Experimentally, Ti3Cu (P4/mmm) has a volume of 15.53 Å³/atom (diffraction). With DFT-r2SCAN, we obtain for Ti$_3$Cu (space group Pm-3n) an average volume per atom of 15.4 Å3/atom.

With DFT-PBEsol, we obtain for KTaF$_6$ (potassium hexafluorotantalate(V)) (space group R-3m) an average volume per atom of 16.1 Å3/atom.

With DFT-HSE06, we obtain for ZrTi$_5$Sn$_2$ (space group I4/mmm) a speed of sound (shear waves, polycrystal) of 3.000 km s⁻¹ and a Debye temperature from elastic constants of 376.4 K.

Calculations on La$_3$Y$_3$Li$_3$Mg$_2$Al (space group Imm2) with DFT-r2SCAN yield a N(E) within ~0.4 eV of E$_F$ of 1.066 states/eV per atom.

With DFT-PBEsol, we obtain for MgSi$_4$ (space group I4/m) a 300 K lattice-scattering resistivity in the basal plane of 16.40 μΩ-cm, a phonon-limited resistivity along the c axis at 300 K of 9.598 μΩ-cm, an electron-phonon coupling parameter of 1.058 and a conduction-electron mean free path at 300 K of 6.061 nm.

Calculations on HfPSe (space group Immm) with DFT-PBEsol (remark: without LO-TO splitting) yield an ω$_{max}$(Γ) of 382 cm^-1.

Calculations on HfNiAs (space group P6$_3$/mmc) with DFT-r2SCAN yield a wavenumber of the lowest-lying optical phonon at the Brillouin zone centre (negative if imaginary) of 61.81 cm^-1.

Calculations on ZnMoN$_2$ (space group P6$_3$/mmc) (-0.5% (0001) biaxial strain) with DFT-r2SCAN yield a strain energy of 1.083 meV atom⁻¹ and an average in-plane normal stress (+ tensile, − compressive) of -3.440 GPa.